Calculated properties

ordered Cd0.25Hg0.5Zn0.25S (Cm) was studied in rev-vdW-DF2, where its cell volume per atom equals 24.8 A^3/atom. Within AM05, Sc2SeP (R-3m) is found to have a cell volume per atom of 19.0 A^3/atom. Within DFT-LDA, NiAuBi2 (P-3m1) (on the lattice of NiAuSn2) is found to have a calculated E_gap of 0.00 eV. Within r²SCAN, Ag2In4Ni2BiSb3 (C2) is found to have an average distance between Bi and its 15 nearest neighbours of 3.417 Å and an average distance between Sb and its 15 nearest neighbours of 3.350 Å. hexagonal lanthanum(III) oxide was studied in vdW-DF-cx, where its cell volume per atom equals 16.1 A^3/atom. In experiments on La2O3 (Ia-3), the volume is 18.62 Å³/atom (diffraction). Within rVV10, bismuth selenide iodide (C2/m) is found to have a hole eff. mass (directional harmonic avg.) of 0.649 mₑ, a Voigt–Reuss–Hill shear modulus of 8.32 GPa, a VRH Young's modulus of 22.25 GPa and a Voigt-Reuss-Hill Poisson ratio ν_VRH of 0.337. RhCdF6 (R-3) (lattice parameters set to HgRhF6 values) was studied in HSE, where its net magnetization equals 0.12 μ_B/atom. ZrLaAs (P4/nmm) was studied in MS-PBEl, where its enthalpy of formation equals -1.04 eV atom⁻¹. Na2CuSiS2Se2 (Fmm2) was studied in r²SCAN, where its enthalpy of formation equals -0.76 eV atom⁻¹. Within PET-OMat-S (machine-learned potential), Ga3AlP2Sb2 (P3m1) (+2% uniaxial strain along [11-20]) (remark: without LO-TO splitting) is found to have a highest phonon wavenumber at q = 0 (without LO–TO splitting) of 399 1/cm. Pt2Ti2Sr (I4/mmm) was studied in GGA-PBEsol, where its frequency of the lowest Γ-point optical mode (negative values denote imaginary frequencies) equals 108.7 1/cm, its ab-plane electron-phonon resistivity at 300 K equals 17.14 μΩ-cm, its c-axis electron-phonon resistivity at 300 K equals 36.70 μΩ-cm, its electron-phonon coupling constant λ equals 0.211 and its 300 K electron mean free path equals 9.193 nm. Within HSE, PtNb2 (I4/mcm) is found to have a frequency of the lowest Γ-point optical mode (negative values denote imaginary frequencies) of 97.37 1/cm. Ba4ZrSnO8 (Cmmm) was studied in GGA-PBEsol, where its effective mass of electrons equals 0.51 mₑ. Rh3CoO8 (R-3m) was studied in HSE, where its net magnetization equals 0.33 μ_B/atom. Nb6CN2 (P-31m) was studied in DFT-LDA, where its average DOS within approximately ±0.2 eV of the Fermi level equals 0.365 states/eV per atom. 1T-platinum(IV) sulfide was studied in rVV10, where its calculated E_g (direct) equals 0.689 eV.